Task: estimate the r2SCAN result for cubic TaW (Fd-3m).
Answer: V/N 16.8 Å³/atom

Task: estimate the r2SCAN result for hexagonal Mg3Pd (P6_3/mmc).
Answer: V/N 19.4 Å³/atom
Experimentally, Mg3Pd (P63cm) has a volume of 19.39 Å³/atom (293 K, diffraction).

Q: What does r2SCAN give for cubic Ca2Ge3Th2 (P2_13) (nonmagnetic calculation)?
A: The V/N is 27.0 Å³/atom.

Task: estimate the r2SCAN result for monoclinic In2O7Si2 (C2/m).
Answer: V/N 12.0 Å³/atom
In experiments on it, the volume is 11.89 Å³/atom (300 K, diffraction).

Q: What does r2SCAN give for Zr2Mo3C5 (P63/mmc)?
A: The V/N is 11.2 Å³/atom.

Q: What does r2SCAN give for Al4SiC4 (P63mc)?
A: The V/N is 11.2 Å³/atom.
Experimentally, it has a volume of 11.20 Å³/atom (298 K, diffraction).

Q: What does r2SCAN give for V9Mn8Fe2 (R3)?
A: The V/N is 13.2 Å³/atom.

Q: What does r2SCAN give for SrGeTeO6 (P312)?
A: The V/N is 13.5 Å³/atom.
Experimentally, it has a volume of 13.34 Å³/atom (diffraction).